DFT results

We ran SCAN on ScInAl2N4 [P4mm] and found that its calculated band gap is 1.00 eV.
We ran LDA on Ca3PCl3 perovskite and found that its calculated band gap is 1.57 eV.
We ran rSCAN on KCuP [P63/mmc] and found that its calculated band gap is 0.00 eV.
We ran LDA on alpha-GeTe [R3m] and found that its calculated band gap is 0.45 eV. Measurements on it find an optical gap of 0.8 eV (crystalline, approximate absorption edge, probably Burstein-shifted above the true gap).
We ran LDA on MgSnO2 [P-4m2] and found that its calculated band gap is 0.00 eV.
We ran PBEsol on HfSiC2 [R3m] (+0.5% (0001) biaxial strain) and found that its calculated band gap is 1.19 eV.
We ran HSE06@PBE on ordered Cd0.5Zn0.5Se [P3m1] and found that its calculated band gap is 1.64 eV. Measurements on Cd0.5Zn0.5Se (alloy, F-43m) find a band gap of 2.1 eV (experimental value quoted from Adachi's 2009 compilation).
We ran HSE06@PBE on Al3P2Sb [I-4m2] (-0.8% (001) biaxial strain) and found that its calculated band gap is 1.51 eV.
We ran LDA on Sc4SN3 [Pm-3m] and found that its calculated band gap is 0.00 eV.
When zinc-blende BP [F-43m] (-2.4% biaxial strain in the (001) plane) is calculated with GFN1-xTB (tight binding), the calculated band gap is 1.81 eV. In the lab, unstrained BP (adamantine, F-43m) shows a band gap of 2.0 eV (300 K).
When B2 RhIn is calculated with WC, the calculated band gap is 0.00 eV.
When GaAlN2 [P3m1] (+2% biaxial strain in the (0001) plane) is calculated with HSE06@PBE, the calculated band gap is 3.92 eV.
We ran PBEsol on CdZnO2 [P-4m2] and found that its calculated band gap is 0.00 eV.
When MgGeP2 [R-3m] is calculated with r2SCAN, the calculated band gap is 0.00 eV. In the lab, MgGeP2 (sphalerite, F-43m) shows a band gap of 2.0 eV.
We ran PBEsol on rock-salt ScN [Fm-3m] (+0.8% uniaxial strain along [110]) and found that its calculated band gap is 0.00 eV. As measured, unstrained ScN (Fm-3m) has a band gap of 0.9 eV.
When CdSe [Cmc21] is calculated with LAK, the calculated band gap is 1.50 eV. Experimentally, CdSe (phase not stated) has a band gap of 1.7 eV (n-type electrode).
When rock-salt LiCl [Fm-3m] (+3% biaxial strain in the (110) plane) is calculated with GW (G₀W₀@PBE), the calculated band gap is 8.58 eV. In the lab, unstrained LiCl (rock salt, Fm-3m) shows a band gap of 9.4 eV (mostly low-temperature values).
When CaF2-type CoSi2 (+2% [110] uniaxial strain) is calculated with PBEsol, the calculated band gap is 0.00 eV.
We ran HSE06@PBE on cubic perovskite KTaO3 (-3.6% (001) biaxial strain) and found that its calculated band gap is 4.01 eV. Measurements on KTaO3 (Pm-3m) find a band gap of 3.5 eV (n-type).
When NbMo2B6 [R-3m] is calculated with r2SCAN, the calculated band gap is 0.00 eV.
We ran r2SCAN on HfTaC2 [P4/nmm] and found that its calculated band gap is 0.00 eV.
When ordered Mg0.5Hg0.5S [P-4m2] (uniaxial ε_[001] = -3%, ε⊥ = 0) is calculated with PBE0, the calculated band gap is 2.95 eV.
When PbTiO3 [P4mm] (+0.75% (001) biaxial strain) is calculated with GW (G₀W₀@PBEsol), the calculated band gap is 3.44 eV.
When B2 RhAl is calculated with PBE, the calculated band gap is 0.00 eV.
When CaGaGeH [P3m1] is calculated with LDA, the calculated band gap is 0.20 eV.
We ran SCAN on Al3NP2 [Imm2] (on the lattice of Ga3NP2) and found that its calculated band gap is 0.74 eV.
We ran PBE+D3(BJ) on zinc blende GaSb (P = 4 GPa) and found that its calculated band gap is 0.49 eV. Measurements on GaSb (zincblende, F-43m) at ambient pressure find a band gap of 0.7 eV (300 K).
We ran PBEsol on zircon-type LuVO4 [I41/amd] (P = 3 GPa) and found that its calculated band gap is 2.89 eV. In experiments on LuVO4 (I41/amd) at ambient pressure, the band gap is 3.8 eV (single crystal).
We ran BLYP on BaAlGeH [P3m1] (+2% (0001) biaxial strain) and found that its calculated band gap is 0.70 eV.
We ran GW (G₀W₀@PBE) on ZB GaAs and found that its calculated band gap is 1.00 eV. As measured, GaAs (F-43m) has a band gap of 1.43 eV (sphalerite, at Γ).
When In3P2N [I-4m2] is calculated with HSE06, the calculated band gap is 0.34 eV.
We ran GW (G₀W₀@PBE) on Li2O [Fm-3m] and found that its calculated band gap is 7.34 eV. When it is measured, the band gap is 8.0 eV (single crystal).